When rhombohedral ordered In0.5Ga0.5AlO3 (#146) is calculated with SevenNet-l3i5 (machine-learned potential), the bulk modulus is 193 GPa.

When rhombohedral ZnSiN2 (#160) is calculated with DFT-PBE, the bulk modulus is 168 GPa.

We ran rigid-ion Morse (force field) on orthorhombic MgTiSnO5 (#36) and found that its bulk modulus is 157 GPa.

When SnSi5Ge3C3 (Pm) is calculated with GFN1-xTB (tight binding), the bulk modulus is 104 GPa.

We ran PET-MAD-S 1.6 (machine-learned potential) on tetragonal Na2BrF (#123) and found that its bulk modulus is 29 GPa.

When hexagonal PtAuMg6 (#187) is calculated with PET-MAD-S 1.6 (machine-learned potential), the bulk modulus is 66 GPa.

We ran SevenNet-l3i5 (machine-learned potential) on rhombohedral LiNbS3 (#148) and found that its bulk modulus is 36 GPa.

When Sn2Pb2Se3S (I4/mmm) is calculated with PET-OMAD-S (machine-learned potential), the bulk modulus is 51 GPa.

When monoclinic ordered TaAs0.75P0.25 (#5) is calculated with PET-OMat-S (machine-learned potential), the bulk modulus is 181 GPa.

When orthorhombic ordered Cd0.25Mg0.75Se0.25Te0.75 (#25) is calculated with DFT (LDA), the bulk modulus is 44 GPa.

Experimentally, GaTe (C2/m) has a bulk modulus of 36.1 GPa (high-pressure diffraction). We ran DFT-PBEsol on GaTe (I4/mcm) and found that its bulk modulus is 32 GPa.

We ran SevenNet-0 (machine-learned potential) on monoclinic RuNiGeSi (#4) and found that its bulk modulus is 150 GPa.

We ran PET-OMAD-S (machine-learned potential) on rhombohedral WSiC2 (#160) and found that its bulk modulus is 229 GPa.

When monoclinic Al3PAs2 (#8) is calculated with PET-OMAD-S (machine-learned potential), the bulk modulus is 72 GPa.

When monoclinic YInTe2Cl2 (#7) is calculated with PET-OMat-S+D3(BJ) (machine-learned potential), the bulk modulus is 15 GPa.

We ran SevenNet-l3i5+D3(BJ) (machine-learned potential) on rhombohedral ScInO3 (#148) and found that its bulk modulus is 166 GPa.

We ran PET-OMat-S (machine-learned potential) on ScVSi4 (F222) and found that its bulk modulus is 121 GPa.

We ran PET-OMat-S (machine-learned potential) on CeNi2SiGe (I4mm) and found that its bulk modulus is 121 GPa.

We ran MACE-MPA-0 (machine-learned potential) on Zr2AlRu3 (P-3m1) and found that its bulk modulus is 199 GPa.

We ran SevenNet-0 (machine-learned potential) on triclinic Te4TiGeO12 (#2) and found that its bulk modulus is 22 GPa.

When tetragonal MnCoNi6 (#123) is calculated with PET-OMat-S (machine-learned potential), the bulk modulus is 181 GPa.

We ran DFT-PBEsol on orthorhombic Sc2InN3 (#71) and found that its bulk modulus is 200 GPa.

When In4AsP2Sb (P-42m) is calculated with DFT-r2SCAN, the bulk modulus is 58 GPa.

We ran SevenNet-0 (machine-learned potential) on tetragonal HfZrCN (#123) and found that its bulk modulus is 252 GPa.